Calculated properties

In the lab, InPO4 (orthorhombic, Cmcm) shows a band gap of 4.5 eV.
Q: What does HSE06@PBE give for trigonal InPO4 (P3121)?
A: The theoretical band gap is 5.00 eV.

Task: estimate the TPSS result for cubic CsRbAgSbCl6 (F-43m).
Answer: theoretical band gap 1.45 eV

Task: estimate the DFT (r2SCAN) result for monoclinic YScGa6N8 (C2/m).
Answer: theoretical band gap 0.25 eV

Q: What does r2SCAN0 give for orthorhombic FeAsCl (Pmn21) (at 7.5 GPa)?
A: The theoretical band gap is 2.42 eV.

Measurements on GeS (orthorhombic, Pnma) at ambient pressure find a band gap of 1.65 eV (direct).
Task: estimate the hybrid DFT (HSE06) result for α-GeS (at 2 GPa).
Answer: theoretical band gap 1.13 eV

Task: estimate the TPSS result for tetragonal Cd3SnTe4 (I4/mmm).
Answer: theoretical band gap 0.00 eV

Q: What does AM05 give for tetragonal Fe2Pt3Ni3 (P-4m2) (-3% biaxial strain in the (001) plane)?
A: The theoretical band gap is 0.00 eV.

Measurements on V2O5 (Pmmn) find a band gap of 2.2 eV (indirect).
Q: What does DFT-LDA give for tetragonal V2O5 (I4/mmm)?
A: The theoretical band gap is 0.00 eV.

Q: What does DFT (PBEsol) give for MgPtAgGa (F-43m) (at 8 GPa)?
A: The theoretical band gap is 0.00 eV.

Q: What does HSE06@PBE give for monoclinic SnGe4SeTe4 (Cm)?
A: The theoretical band gap is 0.69 eV.

Task: estimate the GLLB-SC result for alpha-Ge3N4.
Answer: theoretical band gap 4.06 eV

Measurements on AgSbS2 (C2/c) find a band gap of 1.7 eV (miargyrite).
Task: estimate the DFT (PBE) result for alpha-AgSbS2 (C2/c).
Answer: theoretical band gap 1.35 eV

Experimentally, unstrained ZnO (zinc blende, F-43m) has a band gap of 3.27 eV.
Task: estimate the hybrid DFT (HSE06) result for B3 ZnO (+3% biaxial strain in the (111) plane, other dimensions held).
Answer: theoretical band gap 2.04 eV

Q: What does WC give for orthorhombic CuGaCd (Pmmm)?
A: The theoretical band gap is 0.00 eV.

Task: estimate the PBEsol0 result for tetragonal Pb2ZrTiO6 (I4mm) (+1.5% biaxial strain in the (001) plane, other dimensions held).
Answer: theoretical band gap 3.95 eV

Q: What does GW (G0W0@PBE) give for In2SeS (P-6m2)?
A: The theoretical band gap is 1.14 eV.

As measured, Al2GaN3 (alloy, P63mc) has a band gap of 4.87 eV (film, optical transmittance and reflectance).
Task: estimate the DFT (PBEsol) result for monoclinic Al2GaN3 (Cm).
Answer: theoretical band gap 3.27 eV

In experiments on BaTiO3 (P4mm), the band gap is 3.26 eV (tetragonal, 298 K).
Task: estimate the GW (G0W0@PBE) result for tetragonal perovskite BaTiO3.
Answer: theoretical band gap 3.31 eV

Task: estimate the GW (G0W0@PBE) result for trigonal Ge2SbBiS5 (P3m1).
Answer: theoretical band gap 0.65 eV

Task: estimate the DFT (r2SCAN) result for tetragonal RbLiAu2 (P4/mmm) (at 2 GPa).
Answer: theoretical band gap 0.00 eV

Q: What does hybrid DFT (HSE06) give for rhombohedral MnSnCl6 (R3) (+3% biaxial strain in the (0001) plane)?
A: The theoretical band gap is 3.18 eV.

Q: What does vdW-DF2 give for orthorhombic ZrTi7Si8 (Pmmm)?
A: The theoretical band gap is 0.00 eV.

When unstrained HfSe2 (P-3m1) is measured, the band gap is 1.1 eV.
Q: What does optB88-vdW give for 1T-HfSe2 (+0.75% shear strain between [11-20] and [0001])?
A: The theoretical band gap is 0.58 eV.

Q: What does LAK give for NaCl-type YSb (at 6 GPa)?
A: The theoretical band gap is 0.00 eV.